{"compound": "hcp Ru", "space_group": "No. 194", "system": "+1.5% biaxial strain in the (0001) plane", "method": "PET-MAD-S 1.6 (machine-learned potential)", "remark": "without LO-TO splitting", "highest Γ-point phonon frequency [cm-1]": 233}
{"compound": "beta-Ga2O3", "method": "PBEsol", "calculated smallest direct gap [eV]": 2.231, "experiment": "smallest direct gap = 4.76 eV (β, monoclinic)"}
{"compound": "Mn5Si3-type Nb5Si3", "system": "at 4 GPa", "method": "optB88-vdW", "calculated bandgap [eV]": 0.00, "experiment": "Nb5Si3 (I4/mcm) at ambient pressure: band gap = 0 eV (metallic, no gap)"}
{"compound": "SrRuO3", "space_group": "No. 74", "method": "MACE-MPA-0 (machine-learned potential)", "mean atomic volume [Å³/atom]": 12.6, "experiment": "SrRuO3 (Pnma): volume = 12.08 Å³/atom (diffraction)"}
{"compound": "fcc Ni", "method": "r2SCAN", "mean atomic volume [Å³/atom]": 10.5, "experiment": "volume = 10.94 Å³/atom (diffraction)"}
{"compound": "Mg2GeO4", "space_group": "No. 164", "system": "+1.6% uniaxial strain along [11-20]", "method": "r2SCAN", "lattice parameter a [Å]": 5.979, "lattice constant c [Å]": 4.931, "theoretical density [g/cc]": 3.986, "average nearest-neighbour interatomic distance [Å]": 1.849, "min. O–1NN distance [Å]": 1.737, "longest O–neighbour distance in the first coordination sphere [Å]": 1.784, "experiment": "unstrained Mg2GeO4 (orthorhombic, Pnma): density = 4.02 g/cm³"}
{"compound": "TaWMo2C4", "space_group": "No. 187", "method": "PET-MAD-S 1.6 (machine-learned potential)", "E_form [eV atom⁻¹]": -0.14}
{"compound": "LuTaO4", "space_group": "No. 65", "method": "MACE-MPA-0 (machine-learned potential)", "bulk modulus B0 [GPa]": 182}
{"compound": "MgHg2Te3", "space_group": "No. 119", "system": "-0.8% uniaxial strain along [110]", "method": "PBEsol", "lattice parameter a [Å]": 4.598, "lattice constant c [Å]": 19.38, "theoretical density [g/cc]": 6.553, "average nearest-neighbour interatomic distance [Å]": 2.802, "min. Mg–1NN distance [Å]": 2.787, "longest Mg–neighbour distance in the first coordination sphere [Å]": 2.787}
{"compound": "NaAgBi2O6", "space_group": "R3", "system": "at 2 GPa", "method": "PBEsol", "lattice parameter a [Å]": 5.698, "lattice constant c [Å]": 14.18, "theoretical density [g/cc]": 8.056, "average nearest-neighbour interatomic distance [Å]": 2.138, "mean distance between the bismuth site and the 6 closest atoms [Å]": 2.135}
{"compound": "TiSiO4", "space_group": "No. 65", "method": "PBE", "average electron effective mass [m0]": 0.84}
{"compound": "Na2MgCoF7", "space_group": "No. 74", "method": "PBE+U", "E_form [eV atom⁻¹]": -2.98}